First-principles data

According to DFT (r2SCAN), Ta4AlGa in I422 has a density of 13.44 g/cm³, a mean nearest-neighbor separation of 2.649 Å, a lattice parameter a of 6.309 Å, a unit-cell edge length c of 5.094 Å and a mean Ga-site bond distance (CN = 10) of 2.669 Å.
At the DFT (r2SCAN) level, InSc8 in I4/mmm, no. 139 shows a density of 3.603 g/cm³, a mean nearest-neighbor separation of 3.210 Å, a lattice parameter a of 9.841 Å, a unit-cell edge length c of 4.516 Å and a mean Sc-site bond distance (CN = 12) of 3.254 Å.
According to DFT (r2SCAN), K2AuCuS2 in C2/m has a density of 3.855 g/cm³, a mean nearest-neighbor separation of 2.521 Å, a lattice parameter a of 14.31 Å, a unit cell dimension b of 4.697 Å, a unit-cell edge length c of 5.163 Å and a conventional unit-cell parameter β of 91.15 deg.
According to DFT (r2SCAN), F2K5RbTe2 in I4/mmm, no. 139 has a density of 3.193 g/cm³, a mean nearest-neighbor separation of 2.859 Å, a lattice parameter a of 7.482 Å, a unit-cell edge length c of 10.67 Å, a mean Rb–neighbor distance (2 nearest neighbors) of 2.740 Å and a mean K–neighbor distance (2 nearest neighbors) of 2.636 Å.
At the DFT (r2SCAN) level, magnesium thioindate (MgIn2S4) in I-42m, no. 121 shows a density of 3.566 g/cm³, a mean nearest-neighbor separation of 2.460 Å, a lattice parameter a of 5.577 Å, a unit-cell edge length c of 11.45 Å and a mean S-site bond distance (CN = 3) of 2.470 Å. Experimentally, MgIn2S4 (spinel, Fd-3m) has a density of 4.132 g/cm³ (X-ray density).
At the DFT (r2SCAN) level, CsAlSbH in R3m shows a density of 3.964 g/cm³, a mean nearest-neighbor separation of 2.245 Å, a lattice parameter a of 4.440 Å, a unit-cell edge length c of 20.80 Å and a mean Cs-site bond distance (CN = 3) of 2.962 Å.
According to DFT (r2SCAN), ordered Ge1.5Sn1.5C in Pmm2, no. 25 has a density of 6.173 g/cm³, a mean nearest-neighbor separation of 2.310 Å, a lattice parameter a of 3.247 Å, a unit cell dimension b of 3.369 Å, a unit-cell edge length c of 14.71 Å and an avg. 1NN shell distance (Sn site) of 2.865 Å.
At the hybrid DFT (HSE06) level, PbS4Sr3 in P4/mmm, no. 123 shows a density of 4.554 g/cm³, a mean nearest-neighbor separation of 3.000 Å, a lattice parameter a of 4.254 Å, a unit-cell edge length c of 12.05 Å and a mean Pb-site bond distance (CN = 6) of 3.009 Å.
At the DFT (r2SCAN) level, O5Sr3Zn2 in Immm, no. 71 shows a density of 5.438 g/cm³, a mean nearest-neighbor separation of 2.172 Å, a lattice parameter a of 3.441 Å, a unit cell dimension b of 4.005 Å, a unit-cell edge length c of 20.99 Å and a mean Zn–neighbor distance (4 nearest neighbors) of 2.013 Å.
According to hybrid DFT (HSE06), cubic KBH4 in F-43m has a density of 1.208 g/cm³, a mean nearest-neighbor separation of 1.489 Å, a lattice parameter a of 6.669 Å and a mean K-site bond distance (CN = 12) of 2.811 Å. Measurements on it find a density of 1.178 g/cm³ (cubic) and a = 6.729 Å (cubic).
At the hybrid DFT (HSE06) level, I4MnRb2 in I4/mmm, no. 139 shows a density of 3.928 g/cm³, a mean nearest-neighbor separation of 3.126 Å, a lattice parameter a of 5.840 Å, a unit-cell edge length c of 18.18 Å and an avg. 1NN shell distance (I site) of 2.908 Å.
At the DFT (PBEsol) level, HfLiZn in P-6m2 shows a density of 8.525 g/cm³, a mean nearest-neighbor separation of 2.660 Å, a lattice parameter a of 4.517 Å, a unit-cell edge length c of 2.764 Å and a mean Li-site bond distance (CN = 3) of 2.608 Å.
At the DFT (r2SCAN) level, Ba2F8Sn in C2/m, no. 12 shows a density of 4.481 g/cm³, a mean nearest-neighbor separation of 2.188 Å, a lattice parameter a of 10.74 Å, a unit cell dimension b of 8.048 Å, a unit-cell edge length c of 4.951 Å and a conventional unit-cell parameter β of 109.1 deg.
According to DFT (PBEsol), rock-salt lithium chloride in Fm-3m, no. 225 has a density of 2.170 g/cm³, a mean nearest-neighbor separation of 2.531 Å, a lattice parameter a of 5.063 Å and a mean Li-site bond distance (CN = 6) of 2.531 Å. Experiment gives LiCl (Fm-3m) a density of 2.068 g/cm³ (rock-salt, 298 K) and a = 5.14 Å (rock-salt, 323 K, salt in PDMS foam, dry N2, partly dehydrated, in situ XRD).
At the DFT (r2SCAN) level, Cu3S4V in P-43m, no. 215 shows a density of 4.332 g/cm³, a mean nearest-neighbor separation of 2.228 Å, a lattice parameter a of 5.214 Å and a mean V-site bond distance (CN = 4) of 2.199 Å. When it is measured, the density is 4 g/cm³ (sulvanite, specific gravity, natural mineral) and a = 5.37 Å (cubic, primitive cell).
At the DFT (r2SCAN) level, CaBrF in F-43m shows a density of 3.442 g/cm³, a mean nearest-neighbor separation of 2.792 Å, a mean F–neighbor distance (4 nearest neighbors) of 2.792 Å and a mean Br–neighbor distance (4 nearest neighbors) of 2.792 Å.
At the DFT (r2SCAN) level, antiperovskite tetracobalt nitride (+0.8% biaxial strain in the (001) plane) shows a density of 8.069 g/cm³, a mean nearest-neighbor separation of 2.009 Å, a d_min(Co–first shell) of 1.843 Å, a first-shell Co bond distance (max.) of 2.640 Å and a strain component in the direction normal to (001) of -0.483 %.
According to DFT (r2SCAN), Br2IIn in P63/mmc, no. 194 has a density of 3.486 g/cm³, a mean nearest-neighbor separation of 2.876 Å and a mean In-site bond distance (CN = 6) of 3.315 Å.
At the DFT (PBEsol) level, CoCuPt in Imm2, no. 44 shows a density of 14.12 g/cm³, a mean nearest-neighbor separation of 2.561 Å, a lattice parameter a of 2.664 Å, a unit cell dimension b of 3.610 Å, a unit-cell edge length c of 7.768 Å and a mean Cu-site bond distance (CN = 12) of 2.602 Å.
According to DFT (r2SCAN), In2NiSc3 in P4/mmm, no. 123 has a density of 5.833 g/cm³, a mean nearest-neighbor separation of 2.925 Å, a lattice parameter a of 3.226 Å, a unit-cell edge length c of 11.57 Å and a mean In-site bond distance (CN = 14) of 3.273 Å.
According to DFT (r2SCAN), In4N3As in Pmm2 has a density of 6.585 g/cm³, a mean nearest-neighbor separation of 2.234 Å, a lattice parameter a of 3.694 Å, a unit cell dimension b of 7.533 Å, a unit-cell edge length c of 5.222 Å and an avg. 1NN shell distance (In site) of 2.200 Å.
At the DFT (r2SCAN) level, CHfSV in P-6m2, no. 187 shows a density of 8.692 g/cm³, a mean nearest-neighbor separation of 2.265 Å, a lattice parameter a of 3.276 Å, a unit-cell edge length c of 11.24 Å and a mean V-site bond distance (CN = 3) of 2.135 Å.
According to DFT (r2SCAN), Li2CaZnSb2 in P-4m2 has a density of 3.899 g/cm³, a mean nearest-neighbor separation of 2.895 Å, a lattice parameter a of 4.758 Å, a unit-cell edge length c of 6.827 Å and a mean Ca-site bond distance (CN = 4) of 3.044 Å.
According to DFT (PBEsol), copper zinc tin sulphide (Cu2ZnSnS4) in I-42m, no. 121 has a density of 4.691 g/cm³, a mean nearest-neighbor separation of 2.301 Å, a lattice parameter a of 5.375 Å, a unit-cell edge length c of 10.77 Å and a mean Cu-site bond distance (CN = 4) of 2.272 Å. Measurements on it find a density of 4.567 g/cm³ (kesterite, powder, X-ray density, X-ray diffraction) and a = 5.433, c = 10.837 Å (powder X-ray diffraction).
At the DFT (PBEsol) level, AlBa2Ca in P4mm, no. 99 shows a density of 3.517 g/cm³, a mean nearest-neighbor separation of 3.475 Å, a lattice parameter a of 4.000 Å, a unit-cell edge length c of 10.09 Å and a mean Ba-site bond distance (CN = 13) of 4.107 Å.
According to DFT (PBEsol), Ruddlesden-Popper Ba2O4Ru has a density of 7.095 g/cm³, a mean nearest-neighbor separation of 2.189 Å, a lattice parameter a of 3.932 Å, a unit-cell edge length c of 13.31 Å and a mean Ru-site bond distance (CN = 6) of 1.997 Å. As measured, it has a = 3.99, c = 13.43 Å (K2NiF4 type, powder, synthesised at 65 kbar and 1200 C, x-ray diffraction).
According to r2SCAN+D3(BJ), In6Te5S in Cm has a density of 5.429 g/cm³, a mean nearest-neighbor separation of 2.731 Å, a lattice parameter a of 7.357 Å, a unit cell dimension b of 12.74 Å, a unit-cell edge length c of 9.206 Å and a conventional unit-cell parameter β of 105.5 deg.
At the DFT (r2SCAN) level, Au8FeMnSc2 in I4/mmm, no. 139 shows a density of 14.10 g/cm³, a mean nearest-neighbor separation of 2.808 Å, a lattice parameter a of 4.908 Å, a unit-cell edge length c of 17.38 Å, a mean Mn–neighbor distance (10 nearest neighbors) of 2.829 Å and a mean Fe–neighbor distance (10 nearest neighbors) of 2.819 Å.
At the DFT (r2SCAN) level, rhodium aluminide (RhAl) in P213, no. 198 shows a density of 7.854 g/cm³, a mean nearest-neighbor separation of 2.503 Å, a lattice parameter a of 4.789 Å and a mean Rh-site bond distance (CN = 7) of 2.566 Å. In experiments on RhAl (Pm-3m), the density is 8.1 g/cm³ (X-ray).
According to DFT (r2SCAN), ordered InP0.75As0.25 in Amm2, no. 38 has a density of 4.928 g/cm³, a mean nearest-neighbor separation of 2.568 Å, a lattice parameter a of 4.213 Å, a unit cell dimension b of 8.425 Å, a unit-cell edge length c of 11.91 Å and a mean In-site bond distance (CN = 4) of 2.579 Å.
According to DFT (r2SCAN), In2Al5As5Bi2 in R3m has a density of 5.099 g/cm³, a mean nearest-neighbor separation of 2.511 Å, a lattice parameter a of 4.237 Å, a unit-cell edge length c of 72.69 Å and a mean Bi-site bond distance (CN = 4) of 2.718 Å.
According to DFT (r2SCAN), GaLaOSSe in P21/m, no. 11 has a density of 5.715 g/cm³, a mean nearest-neighbor separation of 2.186 Å, a lattice parameter a of 5.922 Å, a unit cell dimension b of 5.633 Å, a unit-cell edge length c of 11.69 Å and a conventional unit-cell parameter β of 90.32 deg.